We ran MACE-MPA-0 (machine-learned potential) on HfMoCN (P3m1, #156) (remark: without LO-TO splitting) and found that its highest Γ-point phonon frequency is 484 1/cm.

We ran PET-MAD-S 1.6 (machine-learned potential) on GaHfN2F (P-6m2, #187) (remark: without LO-TO splitting) and found that its highest Γ-point phonon frequency is 859 1/cm.

When SiGe (P-6m2, #187) (-1% (10-10) biaxial strain) is calculated with r2SCAN (remark: without LO-TO splitting), the highest Γ-point phonon frequency is 483 1/cm. In experiments on Si0.5Ge0.5 (diamond-type random alloy, Fd-3m), the highest zone-centre phonon is 490 cm⁻¹ (film, 300 K, Raman scattering).

When zirconium tin sulfide (ZrSnS4) (P2/m, #10) (under uniaxial strain of +2% in the [001] direction) is calculated with PET-OMAD-S+D3(BJ) (machine-learned potential) (remark: without LO-TO splitting), the highest Γ-point phonon frequency is 333 1/cm.

When perovskite CsCdF3 is calculated with SevenNet-0 (machine-learned potential) (remark: without LO-TO splitting), the highest Γ-point phonon frequency is 325 1/cm.

We ran LDA on the Ag-Au compound AgAu2 (Immm, #71) ((001) plane strained biaxially by -4.5%, remaining dimensions unchanged) (remark: without LO-TO splitting) and found that its highest Γ-point phonon frequency is 202 1/cm.

We ran PBE on wurtzite CuH ((10-10) plane strained biaxially by +2%, remaining dimensions unchanged) (remark: without LO-TO splitting) and found that its highest Γ-point phonon frequency is 1111 1/cm.

We ran r2SCAN+D3(BJ) on LiOH (P4/nmm, #129) (under uniaxial strain of -0.8% in the [110] direction) (remark: without LO-TO splitting) and found that its highest Γ-point phonon frequency is 3857 1/cm. As measured, unstrained LiOH (P4/nmm) has a highest zone-centre phonon of 3678 cm⁻¹ (powder, infrared absorption).

When B2 CoFe (Pm-3m) is calculated with PBEsol (remark: without LO-TO splitting), the highest Γ-point phonon frequency is 249 1/cm.

When rock-salt GeC (Fm-3m, #225) (+1.5% (001) biaxial strain) is calculated with PET-OMat-S (machine-learned potential) (remark: without LO-TO splitting), the highest Γ-point phonon frequency is 280 1/cm.

We ran PBE on defect chalcopyrite ZnGa2Se4 (+3% (001) biaxial strain) (remark: without LO-TO splitting) and found that its highest Γ-point phonon frequency is 236 1/cm. Measurements on unstrained ZnGa2Se4 (I-4) find a highest zone-centre phonon of 259 cm⁻¹ (room-temperature Raman).

We ran RPBE on titanium silicide (TiSi) (Cmmm, #65) (+4.5% (010) biaxial strain) (remark: without LO-TO splitting) and found that its highest Γ-point phonon frequency is 309 1/cm.

When Na4AsBr (I4/mmm) is calculated with LDA (remark: without LO-TO splitting), the highest Γ-point phonon frequency is 217 1/cm.

We ran r2SCAN on vanadium nitride (VN) (P63/mmc, #194) (+1% (0001) biaxial strain) (remark: without LO-TO splitting) and found that its highest Γ-point phonon frequency is 708 1/cm.

We ran PBEsol on WGe2SiO8 (P3m1) (remark: without LO-TO splitting) and found that its highest Γ-point phonon frequency is 1048 1/cm.

When cesium rubidium hydride (CsRbH2) (P4/mmm, #123) is calculated with PBE (remark: without LO-TO splitting), the highest Γ-point phonon frequency is 541 1/cm.